DFT results

Compound, Symmetry, System, Functional, Remark, Result, lab value
Cd2CuMgS4, "P3m1, #156", -, PBEsol, -, formation energy from the elements -0.64 eV/atom, -
CoFe7, "Cmmm, #65", -, PBE, -, magnetic moment per atom 2.23 μB per atom, -
CdN2Sn, "P-4m2, #115", -, PBE, -, minimum optical phonon frequency ω_min at the Γ point (imaginary modes negative) 94.88 cm-1, -
Cd2MgSe3, "P21, #4", +1% uniaxial strain along [010], AM05, -, calculated band gap 1.19 eV, -
ordered In0.75Ga0.25AlO3, "R3, #146", at 20 GPa, MACE-MPA-0 (machine-learned potential), -, atomic volume 9.4 Å^3/atom, -
CoPt, "Pm-3m, #221", at 4 GPa, EAM (force field), -, atomic volume 12.2 Å^3/atom, CoPt (P4/mmm) at ambient pressure: volume 13.34 Å³/atom (diffraction)
CrO5Sn, "I4mm, #107", at 1.5 GPa, PBE, doubtful, lattice constant a 5.185 Å; c-axis length 8.945 Å; mass per unit volume 3.462 g cm⁻³; mean nearest-neighbour (NN) spacing 1.767 Å; average nearest-neighbor distance at the 5-coordinate Cr site 1.742 Å, -
OPb, -, "2D sheet, +1% biaxial strain in its plane", HSE06@PBE, -, ionization potential (IP) 5.73 eV, -
Fe3CoPtNi, P4mm, -0.5% biaxial strain in the (001) plane, revPBE, -, average DOS within approximately ±0.2 eV of the Fermi level 0.888 states/eV per atom; spin polarization near EF -64.33 %; maximum spin magnetic moment on a single atom 2.788 μB, -
N3NbTiZr, "Imm2, #44", -1.5% uniaxial strain along [100], PBE, -, atomic volume 10.8 Å^3/atom, -
Ga2AlP2As, P3m1, -1.2% biaxial strain in the (0001) plane, HSE06@PBE, -, calculated band gap 1.89 eV, -
CoMn2Ni, "P4/mmm, #123", -, PBE, -, atomic volume 12.1 Å^3/atom, -